1. cubic ReO₃, Se replacing O, 1 out of 24: r2SCAN DOS within ~0.4 eV of EF 0.269 states/eV per atom
2. Ca₄Y₇PbO₁₆ (space group #5), middle one of the dopant pairs: r2SCAN binding energy Eb of the defect pair (negative for attraction) -0.615 eV
3. Mg₆Ir₂Ag(101̄0) (space group #164), 7.9 Å thick: optB86b-vdW (remark: doubtful: it includes the strain energy of another functional's geometry) surface energy per unit area 1.47 J/m²
4. Ca₂RhIn₃ (space group #166), neutral antisite In on the Rh sublattice, 24 atoms per supercell: r2SCAN DOS within ~0.4 eV of EF 0.449 states/eV per atom
5. Zr₃Pd₂Zn₇ (space group #12), neutral Zr vacancy (15-fold site), 36 atoms per supercell: HISS DOS within ~0.4 eV of EF 0.537 states/eV per atom
6. Sn₂Ge₂AsO₇ (space group #8), two solute atoms far from each other: PBEsol (remark: doubtful: the moment doesn't fit the electron count, so bands are partly filled on this k-mesh) total spin magnetic moment of the cell 1.898 μ_B, maximum site-projected spin moment 0.428 μ_B
7. hexagonal β-CuCNS: HSE06 calculated largest gap near EF 3.249 eV, calculated HOMO-LUMO energy gap ΔEHL 3.249 eV; vs measured: band gap = 3.6 eV
8. PtCu₂Al (space group #12): PET-OMat-S (machine-learned potential) bulk modulus K 156 GPa
9. Cu₂BiInSe₄ (space group #121), neutral antisite Cu on the In sublattice, relative to the pure elements, supercell of 32 atoms: MACE-MPA-0 (machine-learned potential) energy of formation 0.84 eV
10. CrCo (space group #51): PBEsol calculated band gap 0.00 eV
11. KTaO₃ (space group #65), neutral O vacancy (site 3 of 3), 30 atoms per supercell: BEEF-vdW (remark: doubtful: the moment doesn't fit the electron count, so bands are partly filled on this k-mesh) total spin magnetic moment of the cell 1.045 μ_B, maximum site-projected spin moment 0.131 μ_B
12. CaCoNiSi2 (space group I-4m2): r2SCAN a 3.889 Å, c-axis length 9.845 Å, ρ 4.771 g/cm^3, nearest-neighbor distance averaged over all atoms 2.427 Å, shortest interatomic distance 2.276 Å
13. CaRhAl₅ (space group #123), Pb replacing Al (12-fold site), 1 out of 20: SOGGA11 DOS within ~0.4 eV of EF 0.331 states/eV per atom
14. GaAl3B2P6 (space group C2), Si substituting for P (next to 2 Al and 2 B), 1 in 18: HSE06 calculated HOMO-LUMO energy gap ΔEHL 0.454 eV, total spin magnetic moment of the cell 1 μ_B, maximum site-projected spin moment 0.165 μ_B
15. Ca₂PdAu(110) (space group #225), 7.5 Å thick: r2SCAN+SOC surface energy per unit area 0.76 J/m²
16. NaSrBi (space group P-62m): PBEsol elastic stiffness coefficient c33 60.24 GPa, elastic stiffness coefficient c44 23.54 GPa, VRH Poisson's ratio 0.205, longitudinal sound velocity vl (polycrystalline) 3.202 km s⁻¹, polycrystalline transverse sound velocity 1.951 km s⁻¹, Debye temperature from elastic constants 200.7 K
17. Y2Pt4InGa3 (space group P-4m2), neutral Ga vacancy (5-fold site), 30-atom cell, from the pure elements: r2SCAN energy of formation 2.15 eV
18. YWN₂ (space group #62): MACE-MPA-0 (machine-learned potential) formation energy from the elements -1.13 eV atom⁻¹
19. BaTiO₃ (space group #6), neutral Ba vacancy, relative to the pure elements, supercell of 30 atoms: LDA (remark: doubtful: it includes the strain energy of another functional's geometry) energy of formation 9.89 eV
20. ordered AgAlS₀.₅Se₁.₅ (space group #5): r2SCAN V/N 23.6 Å^3/atom
21. NiPdZn10 (space group Imm2): r2SCAN+rVV10 formation energy from the elements -0.18 eV atom⁻¹
22. MgScPt (space group #189): PET-OMat-S (machine-learned potential) V/N 19.2 Å^3/atom
23. YScSe₂ (space group #160), neutral H interstitial, relative to the pure elements, supercell of 28 atoms: HSE06 (remark: doubtful: it includes the strain energy of another functional's geometry) energy of formation -0.65 eV
24. LaRuSi₂(010) (space group #11), 8.2 Å thick: rev-vdW-DF2 calculated band gap 0.00 eV